When a neutral Yb-on-Pt antisite in YbPtSb (space group F-43m) (24-atom cell) is calculated with r²SCAN (remark: doubtful), the mean density of states in a window of roughly ±0.4 eV centred on E_F is 5.340 states/eV per atom.
When S_Se in CuAl2Se4 (space group No. 121) (on 1 of 20 sublattice sites) is calculated with N12, the mean density of states in a window of roughly ±0.4 eV centred on E_F is 0.503 states/eV per atom.
We ran r²SCAN on Ru_Co (8-fold site) in MnCo4Ga3 (space group No. 166) (on 1 of 16 sublattice sites) (remark: doubtful: the average over energy may be far from the value at the Fermi level itself, and can even change the other way) and found that its mean density of states in a window of roughly ±0.4 eV centred on E_F is 0.550 states/eV per atom and its DOS spin polarization near E_F is 8.34 %.
When SrCa2LaNi (space group P4/mmm) is calculated with SOGGA, the mean density of states in a window of roughly ±0.4 eV centred on E_F is 0.943 states/eV per atom.
When rock-salt ScSe (space group Fm-3m) is calculated with PET-OMat-S (machine-learned potential), the cell volume per atom is 20.6 A^3/atom. Measurements on it find a volume of 20.09 Å³/atom (diffraction).
When Cd2HgZn2S5 (space group Cm) is calculated with HSE06, the unit cell dimension a is 13.34 Å, the cell length b is 4.017 Å, the unit cell dimension c is 9.905 Å, the crystallographic density D_x is 5.130 g/cm³, the mean nearest-neighbour distance is 2.430 Å and the angle β between the conventional lattice vectors a and c is 119.1 degrees.
We ran r²SCAN on neutral Au_Ta in Ta2Pd9Au (space group No. 123) (24-atom simulation cell) and found that its mean density of states in a window of roughly ±0.4 eV centred on E_F is 0.593 states/eV per atom.
We ran SevenNet-l3i5 (machine-learned potential) on Ti_Sc in YSc2InN (space group No. 10) (on 1 of 12 sublattice sites) and found that its substitution energy is 0.71 eV.
When Mg5Si3 (space group No. 140) is calculated with N12, the mean density of states in a window of roughly ±0.4 eV centred on E_F is 0.321 states/eV per atom.
We ran r²SCAN on Co5Pd2 (space group C2/m) and found that its shortest interatomic distance is 2.420 Å.
When Rb2WClBr5 (space group I4mm) is calculated with HSE06, the mean density of states in a window of roughly ±0.4 eV centred on E_F is 0.314 states/eV per atom.
When YLu3S3O4 (space group No. 38) is calculated with r²SCAN, the conduction-band effective mass is 0.35 m_e.
When the (111) surface of L12 Ni3Sn (space group Pm-3m) (6.4 Å film) is calculated with r²SCAN, the theoretical bandgap energy is 0.00 eV. When bulk Ni3Sn (P63/mmc) is measured, the band gap is 0 eV (metallic, no gap).
When a (10-10) slab of MgYSc2Zn4 (space group No. 166) (4.1 Å thick film) is calculated with PBEsol, the mean density of states in a window of roughly ±0.2 eV centred on E_F is 1.002 states/eV per atom.
When neutral Va_Mn in CaMg2MnSe4 (space group No. 69) (32-atom simulation cell) is calculated with r²SCAN, the mean radial displacement of the defect's first coordination shell (positive outward) is 0.155 Å and the maximum atomic displacement in the host lattice is 0.243 Å.
We ran r²SCAN on Fe_Ta in Ta2O5 (space group No. 65) (on 1 of 8 sublattice sites) and found that its unit cell dimension a is 3.821 Å, its cell length b is 12.85 Å, its unit cell dimension c is 3.815 Å, its doped-site bond distance d_avg, averaged over the 6 nearest neighbours is 1.865 Å and its ΔV/V (per-atom volumes) is -2.926 %.
We ran PBEsol on Ga_Si (site 2 of 2) in GeSi2N4 (space group No. 11) (12.5% Ga doping) (remark: doubtful: the moment doesn't fit the electron count, so bands are partly filled on this k-mesh) and found that its theoretical widest band gap in the vicinity of the Fermi level is 3.378 eV and its theoretical gap between the highest occupied and lowest unoccupied levels is 0.000 eV.
We ran SCAN on the (010) surface of Cd3STe2 (space group Imm2) (13.3 Å film) and found that its ionization potential (IP) is 5.53 eV.
When RbTiSe2 (space group No. 15) is calculated with SevenNet-0 (machine-learned potential), the Hill shear modulus is 5.51 GPa, the Hill-averaged Young's modulus is 14.05 GPa, the isotropic Poisson ratio (VRH) is 0.275, the polycrystalline longitudinal elastic wave velocity v_l is 2.240 km s⁻¹, the polycrystalline transverse sound velocity is 1.247 km s⁻¹ and the elastic-constant Debye temperature T_D is 127.5 K.
When a (10-10) slab of Ca6AuSb2 (space group No. 189) (14.2 Å thick film) is calculated with HSE06, the theoretical bandgap energy is 0.00 eV.
We ran HSE03 on the (110) surface of Nb5Se4 (space group I4/m) (13.9 Å film) and found that its theoretical bandgap energy is 0.00 eV. In the lab, bulk Nb5Se4 (I4/m) shows a band gap of 0 eV (a metal, no gap).
When Gd substituting for V (9-fold site) in β-V2O5 (space group P21/m) (1 in 8) is calculated with HSE06+D3(BJ) (remark: doubtful: it includes the strain energy of another functional's geometry), the substitution energy is -0.71 eV.
When a (100) slab of MgIrP (space group No. 62) (12.7 Å thick film) is calculated with r2SCAN+SOC (remark: doubtful), the mean density of states in a window of roughly ±0.2 eV centred on E_F is 0.336 states/eV per atom.
We ran HSE06 on neutral Va_Ti (site 1 of 2) in Ti6VMoC4 (space group No. 160) (24-atom simulation cell) and found that its mean density of states in a window of roughly ±0.4 eV centred on E_F is 0.425 states/eV per atom.